Simulation summary

Within MS0, La6Hf2Sc [Immm] is found to have a density of electronic states g(E) within roughly 0.4 eV on either side of the Fermi level of 1.381 states/eV per atom and an enthalpy of mixing ΔH_mix from the Immm end members La2Sc and La2Hf of -0.283 meV/atom. Within HSE, YScN2 [R3m] is found to have a computed widest band gap in the vicinity of the Fermi level of 0.902 eV and a computed occupied-unoccupied gap of 0.902 eV. Within MVS, the CaHgO2 (11-20) surface [R-3m] (7.1 Å thin film) is found to have a CBM depth below vacuum of 2.11 eV. Zr5NbB3C2 [C2/m] was studied in r²SCAN, where its average volume per atom equals 14.8 A^3/atom. Within r²SCAN, LaY3In2 [Pmc21] (remark: doubtful: it includes the strain energy of another functional's geometry) is found to have a formation energy from the elements of -0.49 eV per atom. Within HSE, CaRuGa2 [R-3m] is found to have a density of electronic states g(E) within roughly 0.4 eV on either side of the Fermi level of 0.394 states/eV per atom. Ta2CrFe3 [R-3m] was studied in mBEEF (remark: doubtful), where its magnetic moment equals 0.46 Bohr magnetons per atom. Within PET-OMAD-S (machine-learned potential), Sr2Ag2Ge [C2/c] is found to have a formation energy from the elements of -0.37 eV per atom. NaLiTiTeO6 [R3] was studied in DFT-LDA (remark: doubtful: it includes the strain energy of another functional's geometry), where its enthalpy of mixing ΔH_mix from the R3 end members Na2TiTeO6 and Li2TiTeO6 equals 10.22 meV/atom. Within GGA-PBEsol, Pd on the Cu site (6-fold site) in CuFeSb [R-3m] (1 of 8 replaced) is found to have a substitution energy of 0.01 eV. Within mTASK, Ni7RuSi12 [C222] is found to have a density of electronic states g(E) within roughly 0.4 eV on either side of the Fermi level of 0.350 states/eV per atom. the InSb2Se (010) surface [P-1] (20.9 Å thin film) was studied in HSE, where its ionization energy equals 5.10 eV. A neutral Ca-site vacancy in CaPd7 [Fm-3m] (supercell size: 32 atoms) was studied in r²SCAN, where its density of electronic states g(E) within roughly 0.4 eV on either side of the Fermi level equals 1.205 states/eV per atom. Cu2CdSiS2Te2 [C2] was studied in BLYP+D3, where its computed widest band gap in the vicinity of the Fermi level equals 0.798 eV and its computed occupied-unoccupied gap equals 0.798 eV. Fe on the Ni site (next to 4 Ir and 8 Ni) in IrNi6Cu [P4/mmm] (1 of 24 replaced) was studied in GGA-PBEsol, where its density of electronic states g(E) within roughly 0.4 eV on either side of the Fermi level equals 1.453 states/eV per atom, its DOS spin polarization near E_F equals -19.23 % and its largest atomic spin magnetic moment equals 2.474 μB. Within r²SCAN, Ta2TiNb3Mo10 [Amm2] is found to have a density of 10.51 g/cm3, a nearest-neighbor distance averaged over all atoms of 2.752 Å, an a of 6.387 Å, a lattice parameter b of 6.382 Å, a lattice parameter c of 12.78 Å and an average distance d_avg from Nb to the 8 nearest atoms of 2.774 Å. the Ti3Cu2Ga (110) surface [P4/mmm] (7.9 Å thin film) was studied in vdW-DF3-opt1, where its density of electronic states g(E) within roughly 0.2 eV on either side of the Fermi level equals 1.319 states/eV per atom. Within GGA-PBEsol, the Nb2O2F3 (001) surface [C2/c] (10.7 Å thin film) is found to have a surface formation energy of 0.95 J m⁻². Within GGA-PBEsol, substitutional Cu in bcc tantalum metal (1 of 32 replaced) is found to have a substitution energy of 0.69 eV. AgHg3SbO6 [R-3c] was studied in SCAN+rVV10, where its average volume per atom equals 15.1 A^3/atom. Experimentally, AgHg3SbO6 (R-3c) has a volume of 15.32 Å³/atom (293 K, diffraction). Within rev-vdW-DF2, a sheet of ZrSnS4 [C2/c] (1 layer) is found to have a computed energy gap of 0.96 eV. the Ba2NiN2 (001) surface [I4/mmm] (18.9 Å thin film) was studied in r²SCAN, where its ionization energy equals 1.59 eV. Within vdW-DF2, K2CaHfSe4 [P2/m] is found to have a computed widest band gap in the vicinity of the Fermi level of 0.921 eV and a computed occupied-unoccupied gap of 0.921 eV. The (11-20) surface of La2CuZnSi2 [P-6m2] (4.2 Å film) was studied in GGA-PBEsol, where its surface formation energy equals 1.36 J m⁻². A two-dimensional crystal of Re2SSe3 [P-1] (2 layers thick) was studied in HISS, where its computed energy gap equals 2.03 eV. In on the Au site (site 1 of 3) in Ba2Au4Sn3Sb [C222] (1 of 12 replaced) was studied in HSE (remark: doubtful), where its substitution energy equals 0.05 eV. Within GGA-PBEsol, the (100) surface of In3GaP4 [I-42m] (8.7 Å film) is found to have a CBM depth below vacuum of 4.22 eV. Within GGA-PBEsol, Pd2Te2SeS [P21] is found to have an a of 6.021 Å, a lattice parameter b of 7.297 Å, a lattice parameter c of 6.056 Å, a density of 7.229 g/cm3, a nearest-neighbor distance averaged over all atoms of 2.439 Å and a β (conventional cell) of 91.23 deg. Within r²SCAN, a (11-20)-oriented surface of V2S3 (vanadium sesquisulfide) [R-3c] (5.6 Å thin film) (remark: doubtful: a missing or small moment may come from starting with too little spin, or none) is found to have an E_vac − E_F of 5.16 eV. Within r²SCAN+SOC, Ba3ZnInGe2 [C2/c] is found to have a density of electronic states g(E) within roughly 0.4 eV on either side of the Fermi level of 0.521 states/eV per atom. Within MACE-MPA-0 (machine-learned potential), Zr4N5 [I4/m] is found to have a min. optical phonon freq. at Γ (imag. as negative) of 99.65 cm-1. PdCo2Sn4 [P-1] was studied in GGA-PBEsol, where its density of electronic states g(E) within roughly 0.4 eV on either side of the Fermi level equals 0.742 states/eV per atom.